DFT results

r2SCAN predicts that Ba₂SrTi₃O₉ (barium strontium titanium oxide) (space group Cmmm) (under an applied pressure of 5 GPa) has an electron effective mass of 0.61 m₀.
WC predicts that ordered Hf₀.₅Zr₀.₅NiAl (space group P6̄2m) has a density of electronic states g(E) within roughly 0.4 eV on either side of the Fermi level of 0.516 states/eV per atom.
r2SCAN gives rocksalt yttrium nitride (+1.6% biaxial (001) strain at constant perpendicular cell length) an average nearest-neighbor distance of 2.448 Å, a minimum distance from N to its nearest neighbors of 2.448 Å and a longest N–neighbour distance in the first coordination sphere of 2.487 Å.
LDA predicts that a 2D sheet of AlNbAs₂Br₂ (in-plane ε_xx = ε_yy = +1.6%) (remark: doubtful) has an E_vac − E_CBM of 5.25 eV.
SevenNet-l3i5 (machine-learned potential) predicts that CuZnSSe (space group P3m1) has a mean atomic volume of 20.4 Å3/atom.
PBE gives marcasite-type RuAs2 (space group Pnnm) (+3% biaxial strain in the (001) plane, other dimensions held) a frequency of the lowest Γ-point optical mode (negative values denote imaginary frequencies) of 116.6 cm-1.
rev-vdW-DF2 gives B2NP (space group P-6m2) a mean atomic volume of 12.2 Å3/atom.
EAM (force field) gives dhcp aluminum (+3% (0001) biaxial strain) a strain energy of 9.551 meV atom⁻¹ and a ⟨σ_∥⟩ (tension positive) of 3.049 GPa.
PET-OMat-S+D3(BJ) (machine-learned potential) predicts that In6As5N (space group P31m) (-2.4% biaxial strain in the (0001) plane) has a strain energy of 11.95 meV atom⁻¹ and a ⟨σ_∥⟩ (tension positive) of -3.180 GPa.
PET-OMat-S (machine-learned potential) predicts that Al6P2As3Sb (space group P3m1) has a compression modulus of 76 GPa.
PBEsol gives W₃TaSi₈ (tungsten tantalum silicide) (space group P2/m) a mean atomic volume of 13.7 Å3/atom.
PBEsol gives ilmenite-type lithium niobate an E_form of -2.63 eV per atom. In experiments on LiNbO3 (hexagonal, R3c), the formation enthalpy is -1365.2 kJ/mol (298 K).
LDA gives a 2D sheet of titanium dibromide (-1.2% uniaxial strain along the shortest lattice vector) a calculated VBM–CBM gap of 0.31 eV.
PET-OMAD-S (machine-learned potential) predicts that the Au-Bi-In-Sn compound Au₃Bi₃In₂Sn (space group P3m1) has a mean atomic volume of 26.2 Å3/atom.
PET-OMat-S (machine-learned potential) gives Co₅Ni₂SiGe₃ (space group P6̄m2) a frequency of the lowest Γ-point optical mode (negative values denote imaginary frequencies) of 71.06 cm-1.
GW (G0W0 from PBE) gives Ba2ScTaO6 (space group Pmm2) (+3% uniaxial strain along [100]) a calculated smallest direct gap of 2.755 eV. Measurements on unstrained Ba2ScTaO6 (Fm-3m) find a band gap of 4.66 eV (powder, diffuse reflectance).